First-principles data

Cs2SeI4 (I4/mmm), under biaxial strain of -1.5% in the (001) plane by DD-RSH-CAM => calculated smallest direct gap 3.578 eV
LaCsSeTe (R3m) by LDA => calculated smallest direct gap 1.888 eV
Ga2MgO4 (Cmcm), lattice parameters set to MgAl2O4 values by r2SCAN+D4 => calculated smallest direct gap 4.921 eV
WSc6O12 (R-3), lattice parameters set to Ti6WO12 values by MS1 => calculated smallest direct gap 3.484 eV
ZnGaInO4 (R3m) by LC-ωPBE => calculated smallest direct gap 8.471 eV; vs expt.: ZnGaInO4 (R-3m): band gap 3.27 eV (powder, optical gap)
CaO2 (Cmcm), +3% biaxial (001) strain at constant perpendicular cell length by HSEsol => calculated smallest direct gap 4.779 eV
GeIBr2 (C2/m), at 4 GPa by optB88-vdW => calculated smallest direct gap 1.613 eV
lonsdaleite Ge by HSE06 => calculated smallest direct gap 0.320 eV
HfInF5 (Imm2), lattice parameters set to InTiF5 values by HSE06 => calculated smallest direct gap 4.434 eV
LaCa4B3O10 (Cm), at 10 GPa by RS-DDH => calculated smallest direct gap 7.861 eV
Mg2SrCs2S4 (C2/m), under biaxial strain of -0.8% in the (001) plane by TASK => calculated smallest direct gap 4.849 eV
Ca3Se2Te (P-3m1), at 2 GPa by HSE06 => calculated smallest direct gap 3.177 eV
BiKS2 (P-3m1) by r2SCAN => calculated smallest direct gap 2.059 eV; vs expt.: BiKS2 (alloy, Fm-3m): band gap 1.23 eV (diffuse reflectance)
AlSiCN (P3m1), -0.8% uniaxial deformation along [11-20] by HSE06 => calculated smallest direct gap 5.394 eV
Al3NPAs (P3m1), at 8 GPa by r2SCAN0 => calculated smallest direct gap 1.228 eV
Pb2Cd2SSe3 (Pm) by DD-RSH-CAM => calculated smallest direct gap 1.062 eV